DFT results

[CHGNet 0.3.0 (machine-learned potential)] Th2Zn17-type Th2Co17, +1.5% strain applied along the [11-20] axis: energy relative to the unstrained cell = 1.110 meV/atom, uniaxial stress, positive in tension = 1.732 GPa
[SevenNet-l3i5 (machine-learned potential)] Ru2WVO8 (Cmmm): bulk modulus = 225 GPa
[DFT-PBE] aluminum arsenide, ε = +4.5% along [001], all other strain components zero: static dielectric constant = 12 [expt.: unstrained AlAs (zincblende, F-43m): static permittivity = 10.1 (298 K)]
[hybrid DFT (HSE06)] SrGa2TiO6 (P4/mmm): calculated band gap = 1.2 eV
[DFT-PBE] CuInS2 (P3m1), on the lattice of CuInSe2 (remark: without LO-TO splitting): highest zone-center phonon frequency = 300 cm⁻¹ [expt.: unstrained CuInS2 (I-42d): highest zone-centre phonon = 328 cm⁻¹ (infrared spectroscopy)]
[DFT-PBE] normal spinel magnesium orthostannate (Fd-3m): volume = 12 Å³ per atom
[DFT (LDA)] Sn2Mo2S7Se (P3m1), +1.5% uniaxial strain along [11-20], other dimensions held: density of states within about 0.4 eV of the Fermi level = 0.197 states/eV per atom, energy relative to the unstrained cell = 2.117 meV/atom, uniaxial stress, positive in tension = 2.395 GPa
[DFT-PBE] MgCdZnTe3 (P3m1): formation energy = -0.6 eV per atom
[SevenNet-l3i5 (machine-learned potential)] HfFe2 (Fd-3m): lowest optical phonon at the zone centre (negative if imaginary) = 118.5 cm⁻¹
[DFT (r2SCAN)] AuCu3-type lanthanum tristannide (remark: doubtful): density of states within about 0.2 eV of the Fermi level = 0.551 states/eV per atom, mean Fermi velocity = 6.051 10⁵ m/s
[WC] CdHgZn3S5 (R3m): calculated band gap = 0.8 eV
[DFT (r2SCAN)] Ti2TaCo6Pt3 (Pmm2): density of states within about 0.4 eV of the Fermi level = 0.777 states/eV per atom